| Crystal | Space group | System | experiment | Theory | Volume [Å³/atom] |
|---|---|---|---|---|---|
| LiMoOsAl | No. 216 | -1.2% biaxial strain parallel to (001) | - | DFT-HSE06 | 13.4 |
| KAlO2 | P-3m1 | - | KAlO2 (Pbca): volume 14.35 Å³/atom (300 K, diffraction) | DFT-PBEsol | 11.2 |